Simulation summary

Compound  Symmetry  Case  Functional  Remark  Highest phonon wavenumber at q = 0 (without LO–TO splitting) [1/cm]  experiment
FeRu  P4/mmm  +1% uniaxial strain along [100]  DFT (PBEsol)  doubtful; without LO-TO splitting  163  -
Ba2LaSbO6  R-3  +1% biaxial strain in the (0001) plane  DFT (PBE)  without LO-TO splitting  659  -
ordered In0.2Ga0.6Al0.2N  R3m  -  PET-OMat-S (machine-learned potential)  without LO-TO splitting  772  -
GeSi3  P3m1  -2% biaxial strain in the (10-10) plane  DFT (LDA)  without LO-TO splitting  507  Si0.75Ge0.25 (diamond-type random alloy, Fd-3m): highest zone-centre phonon 502 cm⁻¹ (film, 300 K, Raman scattering)
BiGa3N4  Pm  -  PET-MAD-S 1.6 (machine-learned potential)  without LO-TO splitting  697  -
ordered W0.5Mo0.5Se2  P-6m2  +0.75% biaxial strain in the (0001) plane  PBE+D3(BJ)  without LO-TO splitting  347  -
MgZnF4  Cmmm  +0.8% uniaxial strain along [010]  DFT (LDA)  without LO-TO splitting  531  -
GaSbTe3  Cc  -  SevenNet-l3i5 (machine-learned potential)  without LO-TO splitting  190  -
SiS2  P21/c  +1% biaxial strain in the (100) plane  revPBE+D3(BJ)  without LO-TO splitting  595  unstrained SiS2 (bulk chain structure of edge-sharing tetrahedra, Ibam): highest zone-centre phonon 630 cm⁻¹ (Raman)
Hg5S4Se  Immm  -  DFT (LDA)  without LO-TO splitting  238  -
rhombohedral Sb  -  -  PET-OMat-S (machine-learned potential)  without LO-TO splitting  149  highest zone-centre phonon 150.8 cm⁻¹ (single crystal, 290 K, femtosecond pump-probe reflectivity)
Ga6AlN2As5  Cm  -  PET-OMAD-S (machine-learned potential)  without LO-TO splitting  621  -
HfSiC2  P-4m2  -  SevenNet-l3i5 (machine-learned potential)  doubtful: it relaxed to a cell whose proportions differ from the given one's by over 8%; without LO-TO splitting  695  -
CsCdI2Br  Pmmm  +2.4% uniaxial strain along [010]  DFT (LDA)  without LO-TO splitting  139  -
wurtzite BP  P63mc  +1% biaxial strain in the (0001) plane, other dimensions held  GFN1-xTB (tight binding)  without LO-TO splitting  774  unstrained BP (zinc blende, F-43m): highest zone-centre phonon 794 cm⁻¹ (300 K, Raman scattering)
ordered Sc0.5In0.5N  P3m1  -  PET-OMAD-S+D3(BJ) (machine-learned potential)  without LO-TO splitting  581  -
Pb3BrI5  P3m1  -  optB88-vdW  without LO-TO splitting  125  -
Ni4TiSiO8  F-43m  -  rigid-ion Morse (force field)  without LO-TO splitting  881  -
CsS2  I4/mmm  -  DFT (LDA)  without LO-TO splitting  602  -
YBi2O4Cl  P4/mmm  -  DFT (PBE)  without LO-TO splitting  519  -
PdAuAg6  P4/mmm  -  EAM (force field)  without LO-TO splitting  180  -
Pb3ZrNb2O9  P4/mmm  -  SevenNet-l3i5 (machine-learned potential)  without LO-TO splitting  567  -
MgZn3O4  P3m1  +4.5% uniaxial strain along [0001], other dimensions held  DFT (PBEsol)  without LO-TO splitting  558  -
BaMnO2  R-3m  -  PET-OMat-S (machine-learned potential)  without LO-TO splitting  415  -
Ti3HfCN3  R3m  -  PET-OMat-S (machine-learned potential)  without LO-TO splitting  656  -
ZnAl2  P-3m1  -3% biaxial strain in the (0001) plane, other dimensions held  DFT (r2SCAN)  doubtful: the k-mesh, or the interpolation on it, may be too coarse; without LO-TO splitting  305  -
GaAl2Sb3  I-4m2  -0.5% uniaxial strain along [001]  DFT (PBE)  without LO-TO splitting  326  -
NbS2  -  sheet  DFT (r2SCAN)  without LO-TO splitting  387  -
La4O4SSe  P2/m  -  DFT (PBE)  without LO-TO splitting  459  -
HfSSe  P3m1  -1% biaxial strain in the (0001) plane  MACE-MPA-0+D3(BJ) (machine-learned potential)  without LO-TO splitting  315  -
MoSi2-type AlAu2  I4/mmm  on the lattice of MnAu2  DFT (r2SCAN)  without LO-TO splitting  173  -
TiSiC2  P3m1  +2% biaxial strain in the (0001) plane, other dimensions held  DFT (LDA)  without LO-TO splitting  805  -